Simulation summary

compound  space group  system  functional  remark  result  lab value
ordered GeTe0.5Se0.5  R3m  -  r2SCAN+rVV10  -  incompressibility 31 GPa  GeTe0.5Se0.5 (alloy, R3m): bulk modulus = 43 GPa (synchrotron powder XRD in a diamond anvil cell)
Nb2Mo2O11  P21/c  -  r2SCAN meta-GGA  -  cell volume per atom 14 Å³ per atom  -
Rb3NbTeS3  Pnma  -  r2SCAN+rVV10  -  calculated energy gap 2.4 eV  -
NdYN2  Pna21  -  r2SCAN meta-GGA  -  incompressibility 121 GPa  -
NaSr2AsO4  Pmn21  -  r2SCAN meta-GGA  -  cell volume per atom 16 Å³ per atom  -
Mg2Hg8SeS9  P-4m2  -  r2SCAN meta-GGA  -  clamped-ion permittivity ε∞ computed with the r2SCAN functional 8.91  -
ZnV2O6  Cmce  -  r2SCAN meta-GGA  -  stabilisation energy of the self-trapped hole relative to the delocalised hole 0.33 eV; self-trapped hole level depth 1.18 eV  -
Cs2Ge2SiO7  Pmn21  -  HSE06 hybrid DFT  -  calculated energy gap 4.8 eV  -
MoAs(21-31) surface  P-6m2  -  r2SCAN meta-GGA  -  E_surf 1.7 J/m²  -
Zn2AsCl  P41212  -  r2SCAN+rVV10  -  calculated energy gap 2.0 eV  -
Cd3BeS8  R3  -  r2SCAN meta-GGA  -  density ρ 4.11 g/cm³; energy relative to the most stable decomposition products 140 meV atom⁻¹; atomization energy per atom 3.02 eV atom⁻¹  -
NiPd3AlGe3  Pm  -  r2SCAN meta-GGA  -  calculated energy gap 0.0 eV  -
MgMo2Si2(1 0 0) surface  P4/mbm  -  r2SCAN meta-GGA  -  E_surf 2.2 J/m²  -
Ag4CuCd7In4Se15I  P1  -  HSEsol  -  cell volume per atom 28 Å³ per atom  -
La3Zn3As3N2(1 0 1) surface  P21/m  -  r2SCAN meta-GGA  on (101), C next to La, H to N  r²SCAN co-adsorption energy of adjacent CH4 fragments -0.64 eV  -
Ba5O(O2)4  C2/m  -  HSE06 hybrid DFT  -  calculated energy gap 3.8 eV  -
Sr3RhSn3  C2/m  -  r2SCAN meta-GGA  -  mean formation energy of a set of vacancies 1.31 eV  -
CsPt4SiTe2  P4/mmm  -  r2SCAN meta-GGA  -  incompressibility 61 GPa  -
CuTaO3  R-3  (0001) surface  r2SCAN+U+rVV10  -  valence band maximum below the vacuum level 5.5 eV  -
La4InAlTiTa4O20  P-1  -  r2SCAN meta-GGA  -  density ρ 6.36 g/cm³; atomization energy per atom 6.98 eV atom⁻¹  -
BaCu4O4  P4/nbm  -  r2SCAN meta-GGA  the magnetic order is undecided  magnetic moment per atom 0.2 μB per atom  -
NaGaGeO4  R3  -  r2SCAN meta-GGA  -  cell volume per atom 14 Å³ per atom  -
NiPt5GaAl  P4/mmm  -  r2SCAN meta-GGA  -  incompressibility 234 GPa  -
Zr6GeTa2O18  C2/c  -  r2SCAN meta-GGA  -  modulus of elasticity in shear 81 GPa; Young's modulus 209 GPa  -
CsDyMgSe3  Cmcm  -  HSE06 hybrid DFT  4f levels left out  calculated energy gap 3.3 eV  -
NiZnSb  F-43m  -  r2SCAN meta-GGA  -  modulus of elasticity in shear 41 GPa; Young's modulus 110 GPa  -
Mn3Ta8S16  Pmna  -  r2SCAN+rVV10  the magnetic order is undecided  largest local moment 4.14 μ_B; magnetisation μ0M 0.33 T; absolute value of the spin polarization at EF 52 %; energy gain of the FM state over the most stable alternative spin configuration 4 meV per magnetic atom  -
Er2Pt2O7  Fd-3m  -  HSE06 hybrid DFT  4f levels left out  calculated minimum direct energy gap 3.73 eV; calculated band-gap energy (incl. SOC) 3.16 eV  -
NaBiTiO4  P21/c  -  r2SCAN+rVV10  -  electron effective mass m* 1.41 m0  -
Cu2VI5  Cm  -  revTPSS  the magnetic order is undecided  largest local moment 2.20 μ_B; magnetisation μ0M 0.10 T; absolute value of the spin polarization at EF 63 %; energy gain of the FM state over the most stable alternative spin configuration 4 meV per magnetic atom  -
RbWO3  Fd-3m  -  r2SCAN+rVV10  -  heat of formation -2.2 eV atom⁻¹  -
TaW2CoB3(0 1 0) surface  Cmcm  -  r2SCAN meta-GGA  -  E_surf 3.6 J/m²  -